DFT results

MgTiO3 (C2/m) (+3% biaxial strain in the (001) plane) was studied in PBEsol, where its lattice constant a equals 11.50 Å, its lattice constant b equals 3.025 Å, its lattice constant c equals 6.445 Å, its density equals 3.706 g/cm³, its mean distance to the nearest neighbour equals 1.906 Å and its shortest distance from O to its first shell of neighbours equals 1.764 Å. As measured, unstrained MgTiO3 (hexagonal, R-3) has a density of 3.85 g/cm³ (298 K). Within r2SCAN, ZrHfPb₂O₆ (P4/mmm, no. 123) is found to have a lattice constant a of 4.145 Å, a lattice constant c of 8.293 Å, a density of 9.090 g/cm³ and a mean distance to the nearest neighbour of 2.240 Å. Within PBE, NiCo₂Si₆ (I4/mmm, no. 139) (+1% uniaxial strain parallel to [110]) is found to have a lattice constant a of 3.811 Å, a lattice constant c of 16.08 Å, a density of 4.909 g/cm³, a mean distance to the nearest neighbour of 2.316 Å, a shortest distance from Si to its first shell of neighbours of 2.304 Å and a longest distance from Si to its first shell of neighbours of 2.347 Å. Within PBEsol, NbVN2 (P-6) (-1.5% biaxial strain in the (0001) plane) is found to have a lattice constant a of 4.834 Å, a lattice constant c of 5.523 Å, a density of 7.659 g/cm³, a mean distance to the nearest neighbour of 2.094 Å, a shortest distance from Nb to its first shell of neighbours of 2.138 Å and a longest distance from Nb to its first shell of neighbours of 2.179 Å. Within PBEsol, ZnS (P6₃mc, no. 186) (-0.75% uniaxial strain parallel to [0001]) is found to have a lattice constant a of 3.795 Å, a lattice constant c of 49.14 Å, a density of 4.223 g/cm³, a mean distance to the nearest neighbour of 2.314 Å, a shortest distance from Zn to its first shell of neighbours of 2.313 Å and a longest distance from Zn to its first shell of neighbours of 2.320 Å. When unstrained ZnS (16-layer polytype, P63mc) is measured, a = 3.82, c = 50.08 Å (diffraction). When unstrained ZnS (phase not stated) is measured, the density is 4.09 g/cm³ (Irtran 2). Within PBEsol, HfZrN2 (P-6m2) (-3% biaxial strain in the (0001) plane) is found to have a lattice constant a of 3.048 Å, a lattice constant c of 5.503 Å, a density of 11.17 g/cm³, a mean distance to the nearest neighbour of 2.226 Å, a shortest distance from Zr to its first shell of neighbours of 2.248 Å and a longest distance from Zr to its first shell of neighbours of 2.248 Å. cubic TiCaO₃ (Pm3̄m, no. 221) (at a pressure of 3 GPa) was studied in PBEsol, where its lattice constant a equals 3.829 Å, its density equals 4.021 g/cm³, its mean distance to the nearest neighbour equals 2.073 Å, its shortest distance from Ti to its first shell of neighbours equals 1.915 Å, its longest distance from Ti to its first shell of neighbours equals 1.915 Å and its change in volume equals -1.510 %. In the lab, TiCaO3 (Pnma) at ambient pressure shows a density of 4.1 g/cm³ (293 K). In the lab, TiCaO3 (perovskite (E2_1), Pm-3m) at ambient pressure shows a = 3.81 Å (indexed as cubic perovskite type). Sn₂ZnNa₆ (C2/m, no. 12) was studied in r2SCAN, where its lattice constant a equals 10.00 Å, its lattice constant b equals 5.442 Å, its lattice constant c equals 9.287 Å, its density equals 2.925 g/cm³, its mean distance to the nearest neighbour equals 2.963 Å and its β of the conventional cell equals 98.00 °. Measurements on Sn2ZnNa6 (C2/m) find a = 10.077, b = 5.473, c = 9.316 Å (single crystal, 293 K, single-crystal X-ray diffraction, on the paper's own axes). Within PBE, Al₂NiRu (P4/mmm, no. 123) (-0.8% isotropic strain within the (001) plane) is found to have a lattice constant a of 2.978 Å, a lattice constant c of 5.762 Å, a density of 6.945 g/cm³, a mean distance to the nearest neighbour of 2.551 Å, a shortest distance from Al to its first shell of neighbours of 2.550 Å and a longest distance from Al to its first shell of neighbours of 2.978 Å. Al₆Cu₂CoMn₃ (P4/mmm, no. 123) (at a pressure of 5 GPa) was studied in PBEsol, where its lattice constant a equals 2.792 Å, its lattice constant c equals 18.64 Å, its density equals 5.860 g/cm³, its mean distance to the nearest neighbour equals 2.499 Å, its shortest distance from Al to its first shell of neighbours equals 2.426 Å and its longest distance from Al to its first shell of neighbours equals 2.820 Å. SnSi7 (P21/m) (-1.6% uniaxial strain along [001]) was studied in LDA, where its lattice constant a equals 6.855 Å, its lattice constant b equals 3.870 Å, its lattice constant c equals 12.86 Å, its density equals 3.114 g/cm³, its mean distance to the nearest neighbour equals 2.357 Å and its shortest distance from Sn to its first shell of neighbours equals 2.477 Å. Within PBE+D3(BJ), TaMoS2Se2 (P3m1) (at 4.5 GPa) is found to have a lattice constant a of 3.244 Å, a lattice constant c of 11.86 Å, a density of 7.668 g/cm³, a mean distance to the nearest neighbour of 2.459 Å, a shortest distance from S to its first shell of neighbours of 2.401 Å and a longest distance from S to its first shell of neighbours of 2.432 Å. SiSn (R3̄m, no. 166) was studied in PBEsol, where its lattice constant a equals 4.241 Å, its lattice constant c equals 20.70 Å, its density equals 4.537 g/cm³, its mean distance to the nearest neighbour equals 2.470 Å, its shortest distance from Si to its first shell of neighbours equals 2.344 Å and its longest distance from Si to its first shell of neighbours equals 2.597 Å. Within PBEsol, Eu2MgO3 (Immm) (-1.6% biaxial strain in the (010) plane) is found to have a lattice constant a of 3.230 Å, a lattice constant b of 4.901 Å, a lattice constant c of 10.07 Å, a density of 7.838 g/cm³, a mean distance to the nearest neighbour of 2.250 Å and a shortest distance from Eu to its first shell of neighbours of 2.350 Å. ScB₂N₃ (Cm, no. 8) (+1% isotropic strain within the (001) plane) was studied in PBE, where its lattice constant a equals 10.93 Å, its lattice constant b equals 2.716 Å, its lattice constant c equals 7.456 Å, its density equals 3.361 g/cm³, its mean distance to the nearest neighbour equals 1.589 Å and its shortest distance from Sc to its first shell of neighbours equals 1.991 Å. Within PBEsol, Al2AsSb (P3m1) (-1% biaxial strain in the (0001) plane) is found to have a lattice constant a of 4.135 Å, a lattice constant c of 6.923 Å, a density of 4.061 g/cm³, a mean distance to the nearest neighbour of 2.511 Å, a shortest distance from Sb to its first shell of neighbours of 2.600 Å and a longest distance from Sb to its first shell of neighbours of 2.665 Å. AlB₅As₆ (Amm2, no. 38) (at a pressure of 0.5 GPa) was studied in PBE+D3(BJ), where its lattice constant a equals 6.919 Å, its lattice constant b equals 3.453 Å, its lattice constant c equals 18.34 Å, its density equals 4.020 g/cm³, its mean distance to the nearest neighbour equals 1.980 Å and its shortest distance from As to its first shell of neighbours equals 1.885 Å. BaSb₂ (P2₁/m, no. 11) (+1.2% uniaxial strain parallel to [001]) was studied in PBEsol, where its lattice constant a equals 5.162 Å, its lattice constant b equals 4.386 Å, its lattice constant c equals 9.260 Å, its density equals 6.161 g/cm³, its mean distance to the nearest neighbour equals 3.116 Å and its shortest distance from Sb to its first shell of neighbours equals 2.905 Å. In5P2Sb3 (Imm2) (-1% uniaxial strain along [010]) was studied in r2SCAN, where its lattice constant a equals 4.455 Å, its lattice constant b equals 22.01 Å, its lattice constant c equals 6.312 Å, its density equals 5.373 g/cm³, its mean distance to the nearest neighbour equals 2.645 Å and its shortest distance from P to its first shell of neighbours equals 2.554 Å. Within PBEsol, ScYCaTe₂Se₂ (P2/m, no. 10) is found to have a lattice constant a of 6.891 Å, a lattice constant b of 4.160 Å, a lattice constant c of 7.162 Å, a density of 4.867 g/cm³, a mean distance to the nearest neighbour of 2.790 Å and a β of the conventional cell of 102.7 °. Within PBEsol, CdPbSSe (R3m, no. 160) (at a pressure of 2 GPa) is found to have a lattice constant a of 4.040 Å, a lattice constant c of 19.72 Å, a density of 7.697 g/cm³, a mean distance to the nearest neighbour of 2.789 Å, a shortest distance from Se to its first shell of neighbours of 2.809 Å and a longest distance from Se to its first shell of neighbours of 2.983 Å. GaCdCuO₃ (P3m1, no. 156) (at a pressure of 12 GPa) was studied in r2SCAN, where its lattice constant a equals 2.999 Å, its lattice constant c equals 8.014 Å, its density equals 7.812 g/cm³, its mean distance to the nearest neighbour equals 2.066 Å, its shortest distance from O to its first shell of neighbours equals 1.975 Å and its longest distance from O to its first shell of neighbours equals 2.251 Å. SnZnO2 (R-3m) was studied in rev-vdW-DF2, where its lattice constant a equals 3.505 Å, its lattice constant c equals 34.83 Å, its density equals 5.811 g/cm³ and its mean distance to the nearest neighbour equals 2.108 Å. ZnMgSe₂ (P3m1, no. 156) was studied in LDA, where its lattice constant a equals 4.041 Å, its lattice constant c equals 6.653 Å, its density equals 4.370 g/cm³ and its mean distance to the nearest neighbour equals 2.449 Å. PdPt₃Si₄ (Pm, no. 6) (+0.75% uniaxial strain parallel to [100]) was studied in PBEsol, where its lattice constant a equals 5.600 Å, its lattice constant b equals 3.564 Å, its lattice constant c equals 5.948 Å, its density equals 11.24 g/cm³, its mean distance to the nearest neighbour equals 2.427 Å and its shortest distance from Pt to its first shell of neighbours equals 2.419 Å. R-phase FeBiO₃ (+0.5% isotropic strain within the (0001) plane) was studied in PBE, where its lattice constant a equals 5.647 Å, its lattice constant c equals 13.97 Å, its density equals 8.082 g/cm³, its mean distance to the nearest neighbour equals 2.028 Å, its shortest distance from Fe to its first shell of neighbours equals 1.958 Å and its longest distance from Fe to its first shell of neighbours equals 2.175 Å. In experiments on unstrained FeBiO3 (R3c), the density is 8.37 g/cm³. In experiments on unstrained FeBiO3 (trigonal, R3c), a = 5.588, c = 13.867 Å. Within PBE, SrAg4PbO4 (C2) is found to have a lattice constant a of 8.927 Å, a lattice constant b of 8.989 Å, a lattice constant c of 6.412 Å, a density of 6.870 g/cm³, a mean distance to the nearest neighbour of 2.139 Å and a β of the conventional cell of 132.1 °. Ga₆N₅P (P3m1, no. 156) (+2% isotropic strain within the (0001) plane) was studied in PBEsol, where its lattice constant a equals 3.339 Å, its lattice constant c equals 16.13 Å, its density equals 5.537 g/cm³, its mean distance to the nearest neighbour equals 1.984 Å, its shortest distance from Ga to its first shell of neighbours equals 1.945 Å and its longest distance from Ga to its first shell of neighbours equals 2.014 Å. Within PBEsol, Cu2InAlO4 (P-3m1) is found to have a lattice constant a of 3.062 Å, a lattice constant c of 11.52 Å, a density of 5.912 g/cm³ and a mean distance to the nearest neighbour of 1.891 Å. Within PBEsol, AlB2-type TiB₂ (-1% isotropic strain within the (112̄0) plane) is found to have a lattice constant a of 2.998 Å, a lattice constant c of 3.155 Å, a density of 4.669 g/cm³, a mean distance to the nearest neighbour of 1.931 Å, a shortest distance from Ti to its first shell of neighbours of 2.337 Å and a longest distance from Ti to its first shell of neighbours of 2.351 Å. Experiment gives unstrained TiB2 (P6/mmm) a = 3.03, c = 3.23 Å. Experiment gives unstrained TiB2 (hexagonal, hP3, P6/mmm) a density of 4.5 g/cm³. Within r2SCAN+rVV10, Al₄Ga₂N₃Sb₃ (P3m1, no. 156) (at a pressure of 0.5 GPa) is found to have a lattice constant a of 3.117 Å, a lattice constant c of 24.80 Å, a density of 5.210 g/cm³, a mean distance to the nearest neighbour of 2.204 Å, a shortest distance from N to its first shell of neighbours of 1.869 Å and a longest distance from N to its first shell of neighbours of 2.080 Å. In3Ga2P3As2 (R3m) was studied in PBEsol, where its lattice constant a equals 4.092 Å, its lattice constant c equals 50.30 Å, its density equals 4.963 g/cm³ and its mean distance to the nearest neighbour equals 2.455 Å.